Simulation summary

MoTi₄Te₄ in I4/m, no. 87 by DFT (PBEsol) -> calculated bandgap 0.00 eV
Bi₃OSe₃ in P6₃/m, no. 176 by r2SCAN+rVV10 -> volumetric mass density 7.44 g/cm^3, energy relative to the most stable decomposition products 121 meV per atom, cohesive energy (E_coh) 3.17 eV/atom, total DOS at the Fermi energy 0.21 per eV per atom
SmLuO3 in Pnma, (100) surface by r2SCAN meta-GGA -> E_surf 1.30 J m-2
SnCu₂SrSe₄ in I4̄, no. 82 by r2SCAN meta-GGA -> formation energy from the elements -0.71 eV/atom
Sc₇CoCl₁₂ in R3̄, no. 148 by HSE06 hybrid DFT -> calculated bandgap 0.58 eV
Mg₅SrGe₂ in Immm, no. 71, Oᵢ center by r2SCAN meta-GGA -> binding energy of a single interstitial O atom 4.97 eV, partial atomic volume of a single added O atom 6.1 Å^3, O-induced change in net cell magnetic moment (one atom added) 0.00 μ_B
Mo₃Ca₂O₈ in Cm, no. 8 by HSE06 hybrid DFT -> calculated direct gap E_g^dir 1.72 eV, calculated fundamental gap including spin–orbit effects 1.55 eV
Sn₃Cu₃S₈ in R3̄m, no. 166 by r2SCAN+rVV10 -> formation energy from the elements -0.46 eV/atom
Nb₇Ti in Im3̄m, no. 229 by r2SCAN meta-GGA -> atomic volume 17.9 Å³ per atom
trigonal BaSi2 in P-3m1 by r2SCAN meta-GGA -> formation energy from the elements -0.42 eV/atom; vs experiment: BaSi2 (Pnma): formation enthalpy -0.484 eV/atom (powder, Knudsen effusion vapour pressures)
BaBiO₄B in Pnma, no. 62 by r2SCAN meta-GGA -> volumetric mass density 6.46 g/cm^3, energy relative to the most stable decomposition products -16 meV per atom, cohesive energy (E_coh) 5.52 eV/atom
Sr2ZnSn3 in P63/mmc, (10-14) surface by r2SCAN meta-GGA -> non-dissociative H₂ adsorption energy with the r2SCAN functional -0.11 eV
rock-salt SrO in Fm3̄m, no. 225 by r2SCAN meta-GGA -> elongation of the Wulff shape 1, Wulff shape flatness 1, fractional area of the dominant set of symmetry-equivalent faces on the Wulff polyhedron 100 %, mean specific surface energy of the Wulff polyhedron 0.62 J m-2, 5 nm particle formation energy -2.876 eV/atom, ECS sphericity 0.806
PdH₆C₄O₄ in P2₁/m, no. 11 by r2SCAN+rVV10 -> net spin moment 0.00 μB/atom
Co₁₂Sr₁₈O₃₅ in P1, no. 1 by r2SCAN meta-GGA -> formation energy from the elements -2.26 eV/atom
Zr₂₃HfN₁₂ in Pmm2, no. 25 by r2SCAN meta-GGA -> formation energy from the elements -1.38 eV/atom